Calculated properties

BaPd4Ge12 (space group Im-3) / r2SCAN / volume 19.5 A^3/atom
KAg2SbS4 (space group I222) / r2SCAN+rVV10 / volume 24.7 A^3/atom [experiment: KAg2SbS4 (I-42m): volume = 25.01 Å³/atom (diffraction)]
Li3Cu3Zn2Al6SeS13 (space group P1) / HSE06 / volume 19.5 A^3/atom
K2BaMo2O8 (space group R-3m) / r2SCAN / volume 17.1 A^3/atom
Ti8Ru13Ge7 (space group Cm) / r2SCAN / volume 13.9 A^3/atom
RhSn10Ge4SbO32 (space group Fmmm) / r2SCAN / volume 11.3 A^3/atom
KLaHf2Te2O12 (space group Pc) / r2SCAN / volume 13.5 A^3/atom
rhombohedral perovskite LaCuO3 / HSE06 / volume 11.4 A^3/atom [experiment: volume = 11.54 Å³/atom (diffraction)]